Simulation summary

Formula  Symmetry  Case  Functional  Volume per atom [Å³ per atom]  experiment
PtSi  Pmmn  -  PBEsol  14.3  PtSi (Pnma): volume = 14.79 Å³/atom (diffraction)
BiSbSe3  Cm  -  LDA  26.2  -
vacancy-ordered double perovskite Cs2TeCl6  Fm-3m  +2% biaxial strain in the (001) plane  CHGNet 0.3.0 (machine-learned potential)  36.2  unstrained Cs2TeCl6 (Fm-3m): volume = 31.65 Å³/atom (diffraction)
SnSrTi2O6  Fm-3m  -  MACE-MPA-0 (machine-learned potential)  12.3  -
YNi2Si2  I4/mmm  under biaxial strain of +1.5% in the (001) plane  PBEsol  14.8  unstrained YNi2Si2 (I4/mmm): volume = 14.97 Å³/atom (diffraction)
InGeSbTe4  I-4m2  -  MACE-MPA-0 (machine-learned potential)  31.5  -
geikielite (MgTiO3)  R-3  at 2.5 GPa  PBEsol  10.1  MgTiO3 (R-3) at ambient pressure: volume = 10.26 Å³/atom (diffraction)
ordered SrPd2AsSb0.5P0.5  P4mm  under biaxial strain of +1.6% in the (100) plane  PBEsol  20.6  -
YAlO3  R-3c  -  PET-MAD-S 1.6 (machine-learned potential)  10.1  YAlO3 (P63/mmc): volume = 12.34 Å³/atom (diffraction)
β-Sn3N4  P63/m  ε_[0001] = -4.5%, uniaxial  CHGNet 0.3.0+D3(BJ) (machine-learned potential)  16.8  -
3R graphite (C)  -  under biaxial strain of +1% in the (0001) plane  LDA  8.5  unstrained C (R-3m): volume = 8.74 Å³/atom (diffraction)
westerveldite (FeAs)  -  -  SevenNet-l3i5 (machine-learned potential)  13.5  volume = 13.81 Å³/atom (diffraction)
ordered NbAs0.25P0.75  Pmm2  ε_[010] = -0.75%, uniaxial  SevenNet-l3i5 (machine-learned potential)  16.6  -
InGa3As2Sb2  Cmm2  -  PBE+D3  28.0  -
tetragonal KHF2  -  ε_[110] = +1.5%, uniaxial  MACE-MPA-0+D3(BJ) (machine-learned potential)  14.0  unstrained KHF2 (I4/mcm): volume = 13.68 Å³/atom (diffraction)
SiO2  Fd-3m  -1.2% uniaxial strain along [111]  Vashishta (force field)  17.1  unstrained SiO2 (Fd-3m): volume = 15.04 Å³/atom (diffraction)
Sr2CrTeO6  P-1  -  PBE+U  13.4  -
V2MnCoAs2  R3m  -  PBE  14.1  -
Co2Si  Pnma  -  PBEsol  10.2  volume = 10.89 Å³/atom (diffraction)
Sc2GaN3  P-3m1  -  PBEsol  10.6  -
cubic perovskite RbNiF3  -  -  r2SCAN  13.4  RbNiF3 (P63/mmc): volume = 14.09 Å³/atom (diffraction)
Zr2TiSnS8  C2/m  under biaxial strain of +2.4% in the (100) plane  PBE  23.9  -
SnPbSi3Ge5  P1  -  LDA  23.2  -
In2Al3NP4  Cm  -2% biaxial strain in the (010) plane  PBEsol  19.3  -